| crystal | space group | system | functional | remark | result | lab value |
|---|---|---|---|---|---|---|
| Nb2CSe2 | P-3m1 | sheet, 2 layers | r²SCAN+D3(BJ) | - | energy of cleavage 0.53 J m⁻² | - |
| tetragonal HfTi₄N₄ | I4/m | neutral Ti_Hf defect, 36-atom cell, μ_i = μ_i(pure element) | HSE | doubtful: it includes the strain energy of another functional's geometry | E_form -0.21 eV | - |
| monoclinic Ba₈Au₂AgP | P2/m | - | TM | - | mean density of states in a window of roughly ±0.4 eV centred on E_F 0.929 states/eV per atom | - |
| NiBi₂F₈ | - | neutral v_F defect (next to 2 Ni) in a sheet, supercell size: 33 atoms | r²SCAN | - | thickness d from the bottommost to the topmost atom 3.075 Å; avg. 1NN radial relaxation around the defect (+ outward, − inward) 0.054 Å; largest displacement of a host atom 0.467 Å | - |
| tetragonal Nb₃W₄Mo | P4mm | (110) surface, film thickness 4.5 Å | HSE | - | WF 4.52 eV | - |
| orthorhombic In₆P₂AsSb₃ | Pmm2 | neutral v_In defect (site 1 of 6), 24-atom cell, μ_i = μ_i(pure element) | MS-B86bl | doubtful: it includes the strain energy of another functional's geometry | E_form 3.85 eV | - |
| tetragonal CsLiHgTe₂ | I4̄m2 | Au_Hg defect, 1/5 substitution | r²SCAN | - | substitution energy 0.93 eV | - |
| cubic barium metastannate | Pm3̄m | W_Sn defect, 1/8 substitution | HSE | - | computed largest gap near E_F 2.270 eV; computed HOMO-LUMO gap 0.000 eV | undoped BaSnO3 (perovskite, Pm-3m): band gap 3.1 eV |
| monoclinic Ag₄Cu | C2/c | - | r²SCAN | - | formation energy 0.07 eV/atom | - |
| AlB2P2As | - | (100) film, about 9 Å thick (on the ordered crystal's own axes), with Sb for the outermost As | HSE | - | WF 4.79 eV | - |
| monoclinic Pb₃Sn₂HgTe₆ | Pm | neutral Hᵢ defect, 24-atom cell, μ_i = μ_i(pure element) | MS-PBEl | doubtful: it includes the strain energy of another functional's geometry | E_form 1.29 eV | - |
| trigonal LaGa₂Ge₂ | P3̄m1 | - | HSE | - | mean density of states in a window of roughly ±0.4 eV centred on E_F 0.266 states/eV per atom | - |
| Sc10Sn3Sb3 | P-62m | neutral Sn vacancy, 32-atom cell | r²SCAN+SOC | - | mean density of states in a window of roughly ±0.4 eV centred on E_F 0.873 states/eV per atom | - |
| triclinic Ti₂NiAs | P1̄ | Pb_As defect, 1/8 substitution | SOGGA | - | mean density of states in a window of roughly ±0.4 eV centred on E_F 0.916 states/eV per atom | - |
| tetragonal Ti₂Ru₄SnGe | P4/mmm | - | GGA-PBEsol | - | volume per atom 14.3 Å^3/atom | - |
| orthorhombic Mg₂Sc₃Ni₂ | Cmmm | (110) surface, film thickness 3.6 Å | r²SCAN | - | WF 3.58 eV | - |
| orthorhombic PbHgZn₂Te₄ | Pmm2 | neutral Pbᵢ defect, 32-atom cell, μ_i = μ_i(pure element) | PET-OMat-S (machine-learned potential) | - | E_form 1.25 eV | - |
| tetragonal Y₂Au₄ZnGa₃ | P4̄m2 | neutral v_Au defect (site 3 of 3), supercell size: 30 atoms | BEEF-vdW | - | mean density of states in a window of roughly ±0.4 eV centred on E_F 0.540 states/eV per atom | - |
| hexagonal CeAgPb | P6₃mc | - | GGA-PBEsol | - | a-axis length 4.849 Å; c lattice constant 7.411 Å; crystallographic density D_x 10.02 g/cm3; mean nearest-neighbour distance 2.960 Å; shortest nearest-neighbor distance 2.864 Å | - |
| monoclinic Ca₂Mg₃Au₂Ga | Cm | - | r²SCAN | - | shortest nearest-neighbor distance 2.714 Å | - |
| trigonal Rb₂NaRhBr₆ | P3̄m1 | - | GGA-PBEsol | - | CBM effective mass 1.00 m_e | - |
| monoclinic LaPtGe₃ | P2/m | (100) surface, film thickness 17.0 Å | HISS | - | mean density of states in a window of roughly ±0.2 eV centred on E_F 0.271 states/eV per atom | - |
| tetragonal YScVAsO₈ | I4̄m2 | - | GGA-PBEsol | - | m_h* (harmonic average over directions) 3.597 m_e; polycrystalline shear modulus in the Voigt-Reuss-Hill approximation 54.93 GPa; Young's modulus (Voigt–Reuss–Hill average) 146.0 GPa; C11 243.1 GPa; C12 54.72 GPa; C13 97.91 GPa | - |
| Y3IrPtAgIn3 | P3 | Ni substituting for Pt, 1 in 6 | GGA-PBEsol | - | mean density of states in a window of roughly ±0.4 eV centred on E_F 0.567 states/eV per atom | - |
| SrCd2As2 | P-3m1 | - | HSE | - | a-axis length 4.482 Å; c lattice constant 7.449 Å; crystallographic density D_x 5.924 g/cm3; mean nearest-neighbour distance 2.822 Å; mean separation ⟨d⟩ between strontium and its 6 closest neighbors 3.194 Å | a = 4.46, c = 7.42 Å |
| trigonal TiP₂O₆F₂ | P3̄m1 | two-dimensional crystal, 2-layer | mTASK | - | electron affinity (EA) 4.47 eV | - |
| orthorhombic strontium tin oxide | Pnma | Ta_Sn defect, 1/8 substitution | r²SCAN | - | computed largest gap near E_F 2.799 eV; computed HOMO-LUMO gap 0.000 eV | undoped SrSnO3 (Pnma): band gap 3.93 eV |
| tetragonal Co₄PtAl₅ | P4/mmm | (110) surface, film thickness 4.0 Å | optB86b-vdW+SOC | - | mean density of states in a window of roughly ±0.2 eV centred on E_F 1.064 states/eV per atom; largest atomic spin magnetic moment 1.006 Bohr magnetons; largest absolute orbital contribution to an atom's magnetic moment 0.053 Bohr magnetons | - |
| MnPd3Al4 | P4/mmm | (110) surface, 10.5 Å film | HSE | - | mean density of states in a window of roughly ±0.2 eV centred on E_F 0.310 states/eV per atom; spin polarization P close to the Fermi level -14.83 %; largest atomic spin magnetic moment 3.896 Bohr magnetons | - |
| Rb2ZrF6 | P-3m1 | - | r²SCAN+rVV10 | - | computed largest gap near E_F 7.718 eV; computed HOMO-LUMO gap 7.718 eV | - |
| tetragonal HfRhNiZn | I4̄m2 | - | r²SCAN | - | mean density of states in a window of roughly ±0.2 eV centred on E_F 0.320 states/eV per atom; mean Fermi velocity ⟨v_F⟩ 6.140 10⁵ m/s | - |
| sudovikovite (platinum(IV) selenide) | - | - | r²SCAN+D3(BJ) | - | a-axis length 3.730 Å; c lattice constant 5.226 Å | a = 3.728, c = 5.081 Å (Cd(OH)2 type, 293 K, X-ray powder diffraction) |